Simulation summary

At the WC level, the scandium indium telluride ScInTe₂ (P3̄m1) (1 + 1 superlattice) shows a DOS near E_F (about ±0.4 eV) of 0.203 states/eV per atom. According to DFT-HSE06, ordered CaMg₂Se₁.₅S₁.₅ (P2/c) (2 + 2 superlattice) has a S–neighbour distance averaged over the 6 closest atoms of 2.711 Å and a Se–neighbour distance averaged over the 6 closest atoms of 2.787 Å. According to PET-OMat-S (machine-learned potential), ordered Ta₀.₅Nb₀.₅MnNi₂ (P4/mmm) (1 + 1 superlattice) has an atomic volume of 12.7 Å³ per atom. At the PET-OMat-S (machine-learned potential) level, the Mg-Fe-Pt compound MgFePt₂ (Pmmm) shows a heat of formation of -0.50 eV per atom. At the PET-OMat-S (machine-learned potential) level, alpha-USi₂ shows a heat of formation of -0.33 eV per atom. When it is measured, the formation enthalpy is -131 kJ/mol (direct-reaction calorimetry). According to DFT-r2SCAN, the Mg-Ag-In-Hg compound Mg₄Ag₆InHg (P2₁/m) (2 + 2 superlattice) has a density of 7.979 g/cc, an average nearest-neighbor distance of 2.836 Å, an a-axis lattice constant of 5.789 Å, a unit cell dimension b of 4.689 Å, a cell length c of 16.25 Å and a conventional unit-cell parameter β of 90.26 degrees. At the DFT-HSE06 level, the niobium ruthenium germanide Nb₅RuGe₂ (P4̄m2) shows a DOS near E_F (about ±0.4 eV) of 0.369 states/eV per atom. At the DFT-HSE06 level, the V-Ir-Rh compound V₂IrRh (Cmmm) (1 + 1 superlattice) shows a B_0 of 284 GPa. According to RPA@r2SCAN, NiZr (P21/m) (remark: doubtful: it includes the strain energy of another functional's geometry) has a heat of formation of -0.42 eV per atom. As measured, NiZr (Cmcm) has a formation enthalpy of -97.1 kJ/mol (powder, calorimetry). At the r2SCAN+D3(BJ)-ATM level, the tantalum telluride TaTe₂ (P6̄m2) (remark: doubtful: it includes the strain energy of another functional's geometry) shows a heat of formation of -0.39 eV per atom. At the PET-OMat-S (machine-learned potential) level, the Ba-Pt-Au compound Ba₃PtAu₈ (R3̄m) shows a heat of formation of -0.52 eV per atom. According to PBEsol+DMFT, TiMnCo4Sn2 (P4/nmm) (2 + 2 superlattice) has a largest local d moment surviving at long times in the paramagnet of 3.552 μB and a largest instantaneous d-shell magnetic moment of 3.703 μB. At the DFT-PBEsol level, HfTiPd2Ni2Al2 (P-4m2) (1 + 1 superlattice) shows a DOS near E_F (about ±0.4 eV) of 0.665 states/eV per atom. According to TPSS, the hafnium oxide Hf₂O (P3̄m1) (remark: doubtful: it includes the strain energy of another functional's geometry) has a heat of formation of -1.81 eV per atom. At the SevenNet-0 (machine-learned potential) level, the Nd-Cd compound NdCd (Pm3̄m) shows an atomic volume of 28.8 Å³ per atom. At the HISS+SOC level, Ta2Ti2WRu3 (P4mm) (2 + 2 superlattice) shows a calculated bandgap energy of 0.00 eV. According to vdW-DF-cx, PtYSiGe (Amm2) (1 + 1 superlattice) (remark: doubtful: it includes the strain energy of another functional's geometry) has a heat of formation of -0.92 eV per atom. According to SevenNet-l3i5 (machine-learned potential), Mg4Y6AlZn (P2/c) (2 + 2 superlattice) has a B_0 of 47 GPa. At the DFT-PBEsol level, Pd4Ag2ZnHg (Pmma) (2 + 2 superlattice) shows a heat of formation of -0.24 eV per atom. According to SCAN, the molybdenum arsenide MoAs (P6̄m2) has an atomic volume of 15.8 Å³ per atom. At the DFT-HSE06 level, Ca₃Sr₃SeTeS₄ (P1) (1 + 1 superlattice) shows a calculated bandgap energy of 2.93 eV. At the SevenNet-l3i5 (machine-learned potential) level, the strontium lead bromide SrPbBr (R3̄m) shows an elastic constant C44 of 13.84 GPa, a maximum phonon frequency at Γ (simulation cell) of 123.5 cm-1, a Hill-averaged Poisson ratio of 0.407, a v_L (polycrystal) of 2.396 km s⁻¹, a transverse elastic wave velocity in the polycrystal of 0.947 km s⁻¹ and an elastic Debye temperature θ_D of 97.36 K. According to SevenNet-l3i5 (machine-learned potential), the nickel tin nitride NiSnN₂ (I4̄2d) has a heat of formation of 0.40 eV per atom. At the DFT-r2SCAN level, the Nb-Ru compound NbRu₃ (P6₃/mmc) shows an atomic volume of 14.5 Å³ per atom. At the MS1 level, the scandium telluride Sc₂Te₃ (I4₁md) (remark: doubtful) shows a directional harmonic mean hole mass ⟨1/m_h*⟩⁻¹ of 1.800 m_0. According to DFT-PBEsol, ordered V₂CSn₀.₅Ge₀.₅ (P6̄m2) (1 + 1 superlattice) has a transverse elastic wave velocity in the polycrystal of 3.774 km s⁻¹ and an elastic Debye temperature θ_D of 541.4 K. At the DFT-HSE06 level, GaAlS₂Te (Pmm2) (2 + 2 superlattice) shows an atomic volume of 25.9 Å³ per atom. At the DFT (LDA) level, the indium boride InB₂ (P6/mmm) shows an elastic constant C33 of 116.5 GPa, an elastic constant C44 of 22.86 GPa, a Hill-averaged Poisson ratio of 0.306, a v_L (polycrystal) of 5.549 km s⁻¹, a transverse elastic wave velocity in the polycrystal of 2.935 km s⁻¹ and an elastic Debye temperature θ_D of 434.7 K. At the r2SCAN+D3(BJ) level, ordered Zr₀.₅Ti₀.₅Se₂ (C2/m) shows an atomic volume of 23.7 Å³ per atom. As measured, Zr0.5Ti0.5Se2 (P2/m) has a volume of 23.13 Å³/atom (diffraction). According to MACE-MPA-0 (machine-learned potential), La2AlFeO6 (Fm-3m) (1 + 1 superlattice) has a polycrystalline shear modulus in the Voigt-Reuss-Hill approximation of 97.93 GPa, a polycrystalline Young's modulus (Hill) of 244.8 GPa, a Hill-averaged Poisson ratio of 0.250, a v_L (polycrystal) of 6.712 km s⁻¹, a transverse elastic wave velocity in the polycrystal of 3.875 km s⁻¹ and an elastic Debye temperature θ_D of 565.4 K. At the DFT-PBEsol level, C54 TiSi₂ shows an elastic Debye temperature θ_D of 734.8 K. In the lab, TiSi2 (Fddd) shows a Debye temperature of 662 K (single crystal, calorimetric, T^3 term of the specific heat). According to DFT-PBEsol, the Y-Pd-Pb compound Y₂PdPb (P2₁/m) has a calculated bandgap energy of 0.00 eV.